Computed values

Within vdW-DF2, NaCl-type caesium hydride is found to have a modulus of elasticity in shear (isotropic) of 7.12 GPa, a polycrystalline Young's modulus E of 17.4 GPa, a polycrystalline Poisson's ratio ν of 0.223, an elastic constant C11 of 25.1 GPa, an elastic constant C12 of 3.2 GPa and an elastic constant C13 of 3.2 GPa. YAB (yttrium aluminum borate) was studied in r2SCAN+D3, where its modulus of elasticity in shear (isotropic) equals 92.3 GPa, its polycrystalline Young's modulus E equals 241 GPa, its polycrystalline Poisson's ratio ν equals 0.308, its elastic constant C11 equals 424 GPa, its elastic constant C12 equals 217 GPa and its elastic constant C13 equals 102 GPa. As measured, it has a C11 of 404.7 GPa (295 K, ultrasonic pulse-echo), a C12 of 211.4 GPa (295 K, ultrasonic pulse-echo) and a C13 of 97.5 GPa (295 K, ultrasonic pulse-echo). Within vdW-DF-cx, MnP-type NiSi [Pnma] is found to have a modulus of elasticity in shear (isotropic) of 84.3 GPa, a polycrystalline Young's modulus E of 218 GPa, a polycrystalline Poisson's ratio ν of 0.296, an elastic constant C11 of 282 GPa, an elastic constant C12 of 175 GPa and an elastic constant C13 of 100 GPa. When NiSi (Pnma) is measured, the Young's modulus is 132 GPa (average in polycrystalline thin film). hexagonal close-packed technetium was studied in BLYP, where its modulus of elasticity in shear (isotropic) equals 119 GPa, its polycrystalline Young's modulus E equals 309 GPa, its polycrystalline Poisson's ratio ν equals 0.305, its elastic constant C11 equals 430 GPa, its elastic constant C12 equals 191 GPa and its elastic constant C13 equals 164 GPa. In experiments on it, the shear modulus is 123 GPa (hcp, polycrystal, 298 K), the Young's modulus is 322 GPa (hcp) and the Poisson's ratio is 0.316 (hcp, polycrystal, 78 K). langasite-type catangasite was studied in r2SCAN0, where its modulus of elasticity in shear (isotropic) equals 44.0 GPa, its polycrystalline Young's modulus E equals 117 GPa, its polycrystalline Poisson's ratio ν equals 0.334, its elastic constant C11 equals 168 GPa, its elastic constant C12 equals 80.2 GPa and its elastic constant C13 equals 83.6 GPa. Experiment gives Ca3Ga3TaSi2O14 (P321) a C11 of 156.3 GPa (impedance and pulse-echo), a C12 of 83.15 GPa (4.2 K, ultrasonic pulse-echo) and a C13 of 85.5 GPa (impedance and pulse-echo). rock-salt potassium fluoride was studied in optB88-vdW, where its modulus of elasticity in shear (isotropic) equals 18.7 GPa, its polycrystalline Young's modulus E equals 47.7 GPa, its polycrystalline Poisson's ratio ν equals 0.274, its elastic constant C11 equals 79.6 GPa, its elastic constant C12 equals 13.1 GPa and its elastic constant C13 equals 13.1 GPa. When it is measured, the shear modulus is 16.41 GPa (rock salt, 300 K, Hill average of single-crystal constants, ultrasonic pulse), the Young's modulus is 42.58 GPa (NaCl structure, polycrystal, 298 K, Voigt-Reuss-Hill average of single-crystal constants, from single-crystal elastic constants), the Poisson's ratio is 0.28, the C11 is 65.6 GPa (NaCl type, single crystal, 298 K) and the C12 is 14.6 GPa (NaCl structure, single crystal, 298 K, adiabatic, ultrasonic). Within DFT-LDA, metallic rhodium is found to have a modulus of elasticity in shear (isotropic) of 181 GPa, a polycrystalline Young's modulus E of 457 GPa, a polycrystalline Poisson's ratio ν of 0.261, an elastic constant C11 of 500 GPa, an elastic constant C12 of 229 GPa and an elastic constant C13 of 229 GPa. Measurements on it find a shear modulus of 150 GPa (298 K), a Young's modulus of 372 GPa (298 K), a Poisson's ratio of 0.258, a C11 of 412.6 GPa (single crystal, 300 K) and a C12 of 194 GPa (single crystal). NbIr [P4/mmm] was studied in r2SCANh, where its modulus of elasticity in shear (isotropic) equals 111 GPa, its polycrystalline Young's modulus E equals 294 GPa, its polycrystalline Poisson's ratio ν equals 0.329, its elastic constant C11 equals 472 GPa, its elastic constant C12 equals 168 GPa and its elastic constant C13 equals 199 GPa. In the lab, it shows a Young's modulus of 268 GPa (L1_0). chromium gallium carbide [No. 194] was studied in DFT (PBEsol), where its modulus of elasticity in shear (isotropic) equals 129 GPa, its polycrystalline Young's modulus E equals 317 GPa, its polycrystalline Poisson's ratio ν equals 0.227, its elastic constant C11 equals 343 GPa, its elastic constant C12 equals 81.0 GPa and its elastic constant C13 equals 135 GPa. Within vdW-DF2, rock-salt lanthanum monotelluride is found to have a modulus of elasticity in shear (isotropic) of 19.1 GPa, a polycrystalline Young's modulus E of 50.4 GPa, a polycrystalline Poisson's ratio ν of 0.318, an elastic constant C11 of 113 GPa, an elastic constant C12 of 12.7 GPa and an elastic constant C13 of 12.7 GPa. Within r2SCAN+rVV10, rock-salt CrN [Fm-3m] is found to have a modulus of elasticity in shear (isotropic) of 196 GPa, a polycrystalline Young's modulus E of 475 GPa, a polycrystalline Poisson's ratio ν of 0.211, an elastic constant C11 of 627 GPa, an elastic constant C12 of 97.1 GPa and an elastic constant C13 of 97.1 GPa. When it is measured, the Young's modulus is 400 GPa (B1-NaCl). When CrN (Fm-3m) is measured, the Poisson's ratio is 0.22 (film) and the C11 is 540 GPa (film, X-ray diffraction strain analysis of a polycrystalline coating). rhombohedral bismuth triselenide [No. 166] was studied in vdW-DF3-opt2, where its modulus of elasticity in shear (isotropic) equals 22.8 GPa, its polycrystalline Young's modulus E equals 56.9 GPa, its polycrystalline Poisson's ratio ν equals 0.247, its elastic constant C11 equals 84.1 GPa, its elastic constant C12 equals 23.5 GPa and its elastic constant C13 equals 24.1 GPa. Experimentally, Bi2Se3 (R-3m) has a Young's modulus of 70 GPa (360 nm film on c-plane sapphire, nanoindentation).